Task: estimate the PBE result for the (11-20) surface of GeSi2C2Sn [P3m1] (7.1 Å film).
Answer: theoretical Eg 0.15 eV

Task: estimate the PBEsol result for a (100) slab of monoclinic GaAlO₃ [C2/m] (5.8 Å film).
Answer: theoretical Eg 3.10 eV
As measured, GaAlO3 (alloy, R-3c) has a band gap of 6.45 eV (film, XPS energy-loss onset).

Q: What does HSE06 give for cubic BaSrZrTiO₆ [F4̄3m]?
A: The theoretical Eg is 3.81 eV.

Task: estimate the HSEsol result for a 2D form of NbSTe.
Answer: theoretical Eg 0.00 eV

Q: What does B3LYP give for cubic B₄Sb₃P [P4̄3m]?
A: The theoretical Eg is 2.06 eV.

Q: What does PBEsol give for a 2D form of C₂AsPTe?
A: The theoretical Eg is 0.00 eV.

Task: estimate the SCAN result for hexagonal AgCuGa₂O₄ [P6̄m2].
Answer: theoretical Eg 0.65 eV

Q: What does r2SCAN+D4 give for a 2D form of rhombohedral Sb₂S₃ [R3̄m] (3 layers)?
A: The theoretical Eg is 0.68 eV.
Measurements on bulk Sb2S3 (stibnite, orthorhombic, Pnma) find a band gap of 1.71 eV (powder, UV-vis reflectance).

Q: What does PBEsol give for the (010) surface of Ga2AlPAs2 [Cm] (4.0 Å film)?
A: The theoretical Eg is 1.71 eV.

Q: What does HSE06 give for a (100) slab of orthorhombic ordered Sn₀.₅Ge₀.₅O₂ [Cmmm] (9.7 Å film)?
A: The theoretical Eg is 2.02 eV.

Task: estimate the vdW-DF-cx result for the (11-20) surface of CuInO2 [R3m] (3.5 Å film).
Answer: theoretical Eg 0.64 eV

Task: estimate the PBE+D3(BJ) result for CuSe2 [Pnnm].
Answer: theoretical Eg 0.00 eV
In the lab, CuSe2 (phase not stated) shows a band gap of 0 eV (a metal, no gap).

Q: What does PBE0 give for tetragonal ordered CdTe₀.₅Se₀.₅ [P4̄m2]?
A: The theoretical Eg is 1.85 eV.

Q: What does revTPSS give for a 2D form of W₂MoTe₃SSe₂?
A: The theoretical Eg is 1.43 eV.

Task: estimate the r2SCANh result for Ga3AlO6 [R3].
Answer: theoretical Eg 4.61 eV
In the lab, Al0.5Ga1.5O3 (alloy, monoclinic beta, C2/m) shows a band gap of 5.15 eV (film, XPS energy loss onset).

Task: estimate the HSE06 result for a 2D form of Hf₄S₃TeSe₄.
Answer: theoretical Eg 0.71 eV